Simulation summary

Task: estimate the optPBE-vdW result for Hf2Zr2SeS4Te3 (#6).
Answer: volume 27.2 Å3/atom

Q: What does HSE give for LaPd2Au (#123)?
A: The volume is 19.5 Å3/atom.

Task: estimate the PET-OMAD-S (machine-learned potential) result for B1 InN (uniaxial [111] strain of -1%).
Answer: volume 12.5 Å3/atom
In the lab, unstrained InN (P63mc) shows a volume of 15.39 Å³/atom (diffraction).

Q: What does HSE give for CrNi2Ag (#123) (at a pressure of 10 GPa)?
A: The volume is 11.7 Å3/atom.

Q: What does PET-MAD-S 1.6 (machine-learned potential) give for Al2SnGeSe3S (#8)?
A: The volume is 24.5 Å3/atom.

Q: What does SevenNet-0 (machine-learned potential) give for MgSc2CSb (P4/mmm)?
A: The volume is 18.2 Å3/atom.

Q: What does optB86b-vdW give for Ta5Mo3 (#25)?
A: The volume is 16.9 Å3/atom.

Task: estimate the r²SCAN result for ZrCoAs (F-43m) (-2.4% biaxial strain in the (001) plane).
Answer: volume 15.8 Å3/atom

Task: estimate the r2SCAN+D3(BJ) result for SrAlGaTe4 (#23).
Answer: volume 32.7 Å3/atom

Task: estimate the PET-MAD-S 1.6 (machine-learned potential) result for RaAu2Cl6 (#71).
Answer: volume 28.1 Å3/atom

Q: What does GFN1-xTB (tight binding) give for Nb7V (#139)?
A: The volume is 17.7 Å3/atom.

Task: estimate the MACE-MPA-0 (machine-learned potential) result for wurtzite-derived Mg2PN3.
Answer: volume 11.0 Å3/atom
Measurements on it find a volume of 10.87 Å³/atom (diffraction).

Task: estimate the WC result for ScInGa2N4 (#156).
Answer: volume 13.3 Å3/atom

Task: estimate the WC result for wurtzite InP (P63mc).
Answer: volume 25.3 Å3/atom
As measured, InP (F-43m) has a volume of 25.03 Å³/atom (diffraction).

Q: What does MACE-MPA-0 (machine-learned potential) give for Mg2Pb3S3Se2 (#166) (-1% equibiaxial strain in (10-10))?
A: The volume is 24.4 Å3/atom.

Q: What does GGA-PBEsol give for AgHfZn4 (P6/mmm)?
A: The volume is 15.6 Å3/atom.

Task: estimate the DFT-LDA result for ordered Sc0.5Al0.5N (#115) (at a pressure of 1.5 GPa).
Answer: volume 11.9 Å3/atom

Task: estimate the HSE result for ScAuOSe (#67).
Answer: volume 17.1 Å3/atom

Task: estimate the GGA-PBEsol result for KYSe2 (R-3m).
Answer: volume 28.1 Å3/atom

Task: estimate the r²SCAN result for Sr3Al2O6 (#139) (at a pressure of 6 GPa).
Answer: volume 12.4 Å3/atom

Q: What does PBEsol+D3(BJ) give for beta1-Cu3Al (+2% equibiaxial strain in (111))?
A: The volume is 11.9 Å3/atom.

Task: estimate the PET-MAD-S 1.6 (machine-learned potential) result for Ta3Nb3Cd3Ag (#38).
Answer: volume 18.7 Å3/atom

Q: What does vdW-DF3-opt1 give for MgZn5S3Te3 (#156)?
A: The volume is 24.2 Å3/atom.

Task: estimate the PET-OMat-S (machine-learned potential) result for Sc3Zr3Ru3CuPt2 (#44).
Answer: volume 17.5 Å3/atom

Q: What does MACE-MPA-0 (machine-learned potential) give for Sc3Al3PNO6 (#8)?
A: The volume is 12.2 Å3/atom.

Task: estimate the r2SCAN+D3(BJ)+SOC result for CuInSn (P42/mmc).
Answer: volume 20.9 Å3/atom

Task: estimate the r2SCAN+D3(BJ) result for Li2HfCl6 (#148) (uniaxial [11-20] strain of -1%).
Answer: volume 22.1 Å3/atom

Task: estimate the mBEEF result for YSeF (#129).
Answer: volume 18.0 Å3/atom
Experimentally, YSeF (Pnma) has a volume of 21.28 Å³/atom (diffraction).

Task: estimate the r2SCAN+D4 result for Ga3AlPSb3 (Cm) (+1% biaxial strain in the (010) plane).
Answer: volume 26.7 Å3/atom

Task: estimate the MACE-MPA-0 (machine-learned potential) result for SnC (#156).
Answer: volume 16.2 Å3/atom

Task: estimate the r²SCAN result for AgZn2GaO4 (#121).
Answer: volume 12.7 Å3/atom

Task: estimate the PBEsol+U result for ordered Cd0.25Zn0.75S (#160).
Answer: volume 20.7 Å3/atom